Computed values

As measured, unstrained SiO2 (P1) has a volume of 14.74 Å³/atom (diffraction). We ran Tersoff (force field) on SiO2 (space group P1, no. 1) (under uniaxial strain of -1% in the [100] direction) and found that its volume is 18.6 Å³ per atom. When Ti2CoPd2Si4 (space group P-3m1, no. 164) (+1.6% [11-20] uniaxial strain, lateral dimensions fixed) is calculated with LDA, the density of states within about 0.2 eV of the Fermi level is 0.573 states/eV per atom, the energy relative to the unstrained cell is 2.901 meV/atom and the uniaxial stress, positive in tension is 3.920 GPa. When Ta6WSi (space group Pm-3, no. 200) is calculated with PBEsol, the formation energy is -0.16 eV per atom. We ran PET-OMAD-S (machine-learned potential) on SrLaNaSTe2 (space group Cmcm, no. 63) and found that its volume is 29.9 Å³ per atom. When Ru6Ag6CuNi3 (space group Fmm2) is calculated with r²SCAN, the volume is 14.2 Å³ per atom. When Ba2Si3O8 (space group C2/m, no. 12) (with the lattice vectors of Sr2Si3O8) is calculated with PBEsol, the theoretical smallest direct gap is 4.151 eV. When URhIn (space group P-62m, no. 189) (+1.5% (0001) biaxial strain) is calculated with HSE06, the magnetic moment is 0.79 μB per atom. When Mg2Hf2Ti (space group I4/mmm, no. 139) is calculated with r²SCAN, the volume is 21.1 Å³ per atom. We ran GFN1-xTB (tight binding) on ZrWMo2S8 (space group P-6m2) (remark: doubtful: it relaxed to a cell whose proportions differ from the given one's by over 8%; without LO-TO splitting) and found that its highest zone-center phonon is 417 cm⁻¹. When MgAg2Sn (space group P4/mmm, no. 123) is calculated with WC, the density of states within about 0.2 eV of the Fermi level is 0.321 states/eV per atom. We ran rev-vdW-DF2 on Al6Se5S (space group P3m1, no. 156) (pressurized to 1 GPa) and found that its hole mass (harmonic mean over directions) is 0.387 m_e. We ran WC on CrFe3 (space group Pm-3m, no. 221) (remark: doubtful) and found that its magnetic moment is 0.48 μB per atom. When PtAl5 (space group P-3m1) is calculated with r²SCAN, the density is 5.830 g/cm³, the mean distance to the nearest neighbour is 2.708 Å, the lattice constant a is 2.881 Å, the lattice constant c is 13.07 Å and the mean distance from the Pt site to its 6 nearest neighbours is 2.611 Å. We ran SevenNet-l3i5 (machine-learned potential) on Mg3BN3 (space group P4/mmm, no. 123) and found that its elastic constant C44 is 31.79 GPa, its Poisson's ratio (Hill average) is 0.301, its longitudinal speed of sound in a polycrystal is 8.036 km/s, its transverse speed of sound in a polycrystal is 4.286 km/s and its elastic Debye temperature is 642.9 K. When Fe2Si (space group P-3m1, no. 164) (-1% (0001) biaxial strain) is calculated with MS1 (remark: doubtful), the magnetic moment is 0.67 μB per atom. When Cd3HgS3Se (space group P4/mmm, no. 123) is calculated with r²SCAN, the volume is 21.3 Å³ per atom.